DFT results

[PBEsol] Au5AgSb in P4/mmm: average volume per atom = 19.1 Å^3/atom
[PBEsol] Ti3Al7 in C2/m: average volume per atom = 15.5 Å^3/atom
[PBEsol] HgTlInPbBr4 in Cm: average volume per atom = 31.6 Å^3/atom
[MACE-MPA-0 (machine-learned potential)] AsNO in Cc: average volume per atom = 16.1 Å^3/atom
[SevenNet-0 (machine-learned potential)] CuAuPd₃ in C2/c: average volume per atom = 15.3 Å^3/atom
[r²SCAN] LaSrBaO₃ in C2/c: average volume per atom = 18.3 Å^3/atom
[PBEsol] PbCs₂GeSb₂ in Cm: average volume per atom = 38.5 Å^3/atom
[HSE06] BaSrPd2Te2 in Pc: average volume per atom = 28.3 Å^3/atom
[r²SCAN] AuAg₃La₄Si₄ in Imm2: average volume per atom = 23.6 Å^3/atom
[PBEsol] Mg₂GeO₄ in P3̄m1: average volume per atom = 11.0 Å^3/atom; vs observed: Mg2GeO4 (Fd-3m): volume = 10.01 Å³/atom (diffraction)
[PBEsol] Ca₂RaSb₂ in P3̄m1: average volume per atom = 39.0 Å^3/atom
[r²SCAN] Mn2Pd3Au6 in C2/m: average volume per atom = 16.3 Å^3/atom
[HSE06] MoAu5 in Amm2 (remark: doubtful): average volume per atom = 17.2 Å^3/atom
[PET-OMat-S (machine-learned potential)] Cs₄AsP₅ in Cm: average volume per atom = 38.5 Å^3/atom
[MACE-MPA-0 (machine-learned potential)] Co₂ScLaGeSi in Imm2 (remark: doubtful: it relaxed to a cell whose proportions differ from the given one's by over 8%): average volume per atom = 18.3 Å^3/atom
[PBEsol] Ta8Sn in I4/mmm: average volume per atom = 18.1 Å^3/atom